Calculated properties

crystal; space group; system; method; result; expt.
Ru2SrO6; P-31m; (10-11) facet, film 13.5 angstroms in thickness; HSEsol; theoretical VBM–CBM gap 0.0 eV; bulk Ru2SrO6 (P-31m): band gap 0.4 eV (single crystal, 10 K, Ru L3 RIXS)
Sn4Ag6Ca3Si2; C2/m; -; PET-MAD-S 1.6 (machine-learned potential); bulk modulus K 63 GPa; -